[evGW0] rock-salt BaS (space group Fm-3m), on the r2SCAN+rVV10 structure: calculated bandgap = 4.1 eV [measured: band gap 4.0 eV]
[vdW-DF-cx] monoclinic Tl2Hg3S4 (space group C2/c): average volume per atom = 25 A^3/atom [measured: volume 25.07 Å³/atom (293 K, diffraction)]
[DFT (PBE)] monoclinic lithium zirconium oxide: E_form = -2.7 eV per atom [measured: formation enthalpy -3.0405 eV/atom (298.15 K)]
[RPA] tausonite (strontium titanium oxide), with r2SCAN cell and atomic positions: energy required to separate the solid into free neutral atoms = 6.10 eV per atom
[RPBE] C15 LaRh2 (space group Fd-3m): E_form = -0.7 eV per atom
[revTPSS] cubic zinc potassium cyanide (space group Fd-3m): c33 = 23.1 GPa, c44 = 4.0 GPa, c66 = 4.0 GPa
[HSEsol] zincochromite (zinc chromite): highest zone-center phonon frequency with LO-TO splitting = 736 cm-1
[AM05] rhombohedral potassium metaborate (space group R-3c): lattice constant a = 12.786 Å, unit-cell edge length c = 7.471 Å [measured: a = 12.77, c = 7.35 Å]
[DFT (r2SCAN)] C15 LaRu2 (space group Fd-3m): energy required to separate the solid into free neutral atoms = 5.60 eV per atom
[DFT (PBEsol)] orthorhombic calcium metagermanate perovskite: c33 = 316 GPa, c44 = 118 GPa, c66 = 136 GPa
[rVV10] ErBiW2O9 (space group Pnma): average volume per atom = 14 A^3/atom [measured: volume 13.79 Å³/atom (293 K, diffraction)]
[HSEsol] B1 lithium bromide: lattice constant a = 5.412 Å [measured: a = 5.49 Å (NaCl structure, x-ray diffraction)]
[PBE+D3] CrF3 (space group R-3c) (remark: D3 may have made this false; in its own antiferromagnetic order): magnetic moment per atom = 0.0 μ_B/atom
[hybrid DFT (HSE06)] gamma-indium(II) selenide: E_form = -0.6 eV per atom [measured: formation enthalpy -118 kJ/mol (at 298 K)]
[r2SCAN+D4] c-elemental silicon: G_iso = 68.9 GPa, E_iso = 168 GPa, ν_iso = 0.216, c11 = 169 GPa, c12 = 62.9 GPa, c13 = 62.9 GPa [measured: shear modulus 66.7 GPa (298 K, Voigt-Reuss-Hill average), Young's modulus 162 GPa, Poisson's ratio 0.22 (298 K), C11 165.7 GPa (diamond cubic, single crystal, 300 K, picosecond acoustics phonon imaging), C12 64 GPa (cubic, single crystal, 298 K), C13 63.9 GPa (single crystal, literature standard; sample axes, axes 1 and 2 not cube axes)]
[hybrid DFT (HSE06)] CaWO4 (space group I41/a): calculated bandgap = 5.8 eV
[optB88-vdW] monoclinic ZnB12O14(OH)10 (space group P2_1/c): average volume per atom = 9 A^3/atom [measured: volume 8.94 Å³/atom (296 K, diffraction)]
[vdW-DF3-opt2] tetragonal bismuth copper selenium oxide (space group P4/nmm): lattice constant a = 3.929 Å, unit-cell edge length c = 8.998 Å [measured: a = 3.927, c = 8.929 Å (ZrCuSiAs type)]
[optB86b-vdW] BeTe (space group F-43m): G_iso = 40.2 GPa, E_iso = 98.0 GPa, ν_iso = 0.218, c11 = 97.0 GPa, c12 = 38.5 GPa, c13 = 38.5 GPa [measured: BeTe (F-43m): C11 89 GPa (film, Raman frequencies of folded acoustic phonons)]
[DFT-LDA] covellite cupric sulfide (space group P6_3/mmc): average volume per atom = 16 A^3/atom [measured: volume 16.96 Å³/atom (295 K, diffraction)]
[DFT (PBE)] monoclinic dicesium carbonate (space group P2_1/c): E_form = -1.7 eV per atom [measured: formation enthalpy -277.4 kcal/mol]
[DFT (r2SCAN)] orthorhombic strontium metaplumbate: lattice constant a = 6.013 Å, b = 8.355 Å, unit-cell edge length c = 5.876 Å [measured: a = 5.952 Å (14 K, powder XRD, on the paper's own axes)]
[BEEF-vdW] tetragonal triuranium silicide: average volume per atom = 19 A^3/atom [measured: volume 19.77 Å³/atom (diffraction)]
[r2SCAN+rVV10] monoclinic LiYbW2O8 (space group P2/c): calculated bandgap = 1.0 eV